When K2NbRuO6 (P4/mmm, no. 123) is calculated with r2SCAN, the mean density of states in a window of roughly ±0.2 eV centred on E_F is 0.233 states/eV per atom and the spin polarization around the Fermi energy is 48.54 %.
We ran LDA on NbRuAl2 (P4/mmm, no. 123) and found that its mean density of states in a window of roughly ±0.2 eV centred on E_F is 0.570 states/eV per atom and its mean magnitude of the group velocity on the Fermi surface is 4.138 10⁵ m/s.
When Mg5Y (Cmmm) (+1.2% shear strain between [001] and [100]) is calculated with PBEsol (remark: without LO-TO splitting), the highest-frequency Γ mode without LO–TO splitting is 234 1/cm.
When LaAlCO (P6_3mc, no. 186) is calculated with PET-MAD-S 1.6 (machine-learned potential), the C44 is 92.33 GPa, the ν (Hill average) is 0.285, the speed of sound (longitudinal, polycrystalline) is 6.496 km/s, the polycrystalline shear wave velocity is 3.564 km/s and the Debye temperature (elastic) is 476.2 K.
We ran DSH on antifluorite K2O (Fm-3m, no. 225) and found that its calculated band-gap energy is 4.78 eV.
When Mn2CoSn (F-43m, no. 216) (uniaxially strained by +1.2% along [111]) is calculated with PBEsol (remark: doubtful), the magnetic moment is 0.75 Bohr magnetons per atom. In experiments on unstrained Mn2CoSn (F-43m), the saturation moment per atom is 0.745 μB (polycrystal, 5 K, SQUID).
We ran WC on zinc-blende BeSe (F-43m) (+2.25% shear strain between [001] and [110]) and found that its energy relative to the unstrained structure is 1.781 meV atom⁻¹ and its shear stress τ is 1.490 GPa.
When Pb2CdSn2S5 (R-3m, no. 166) (biaxial ε_∥ = +0.75%, (0001) plane) is calculated with r2SCAN (remark: without LO-TO splitting), the highest-frequency Γ mode without LO–TO splitting is 240 1/cm.
When ThTeF2 (Pmmn) (-1.6% uniaxial strain along [001]) is calculated with OFR2, the volume is 18.9 Å^3/atom.
We ran sX-LDA on HfSnO4 (Cmmm, no. 65) and found that its calculated E_g^dir is 4.325 eV.
We ran r²SCAN50 on ScAsSe3 (P2_1/m, no. 11) and found that its volume is 24.4 Å^3/atom.
We ran PBEsol on Pt2Ge2TeS (P21) (at 10 GPa) and found that its volume is 17.6 Å^3/atom.
When InAl2NP2 (Imm2, no. 44) is calculated with PBEsol, the volume is 18.1 Å^3/atom.
We ran PET-OMat-S (machine-learned potential) on CaZrPd2 (P4/mmm) and found that its compression modulus is 72 GPa.
We ran PBEsol on FeCoGa2 (C2/m) and found that its mean density of states in a window of roughly ±0.4 eV centred on E_F is 0.862 states/eV per atom, its spin polarization around the Fermi energy is -21.41 % and its largest atomic spin magnetic moment is 0.387 μ_B.
We ran PBEsol on FePt2Ni (Cmmm, no. 65) and found that its magnetic moment is 1.18 Bohr magnetons per atom.
When SrMg5Te6 (C2/m, no. 12) is calculated with PBEsol, the compression modulus is 46 GPa.
We ran LAK on MnTiF6 (Fm-3m) (+2% uniaxial strain along [111], other dimensions held) and found that its magnetic moment is 0.62 Bohr magnetons per atom.
We ran HSE06 on MgNiAgIn (F-43m, no. 216) and found that its formation energy from the elements is -0.17 eV/atom.
We ran SevenNet-l3i5 (machine-learned potential) on Ta2Si (I4/mcm) and found that its volume is 16.3 Å^3/atom.
We ran rSCAN on Nb3In (P63/mmc) and found that its volume is 19.1 Å^3/atom. When Nb3In (Pm-3n) is measured, the volume is 18.64 Å³/atom (diffraction).
When Cd9Li (P4/mmm, no. 123) (using the Ag9Li cell parameters) is calculated with MACE-MPA-0 (machine-learned potential) (remark: without LO-TO splitting), the highest-frequency Γ mode without LO–TO splitting is 447 1/cm.
When ScAl2Si (I-4m2, no. 119) is calculated with PBEsol+SOC, the volume is 16.2 Å^3/atom.
We ran PET-OMAD-S (machine-learned potential) on BaMgAl (I4/mmm, no. 139) and found that its Hill shear modulus is 13.87 GPa, its modulus of elasticity (Hill average) is 35.02 GPa, its C11 is 54.95 GPa, its C12 is 3.64 GPa, its C13 is 16.15 GPa and its C33 is 39.63 GPa.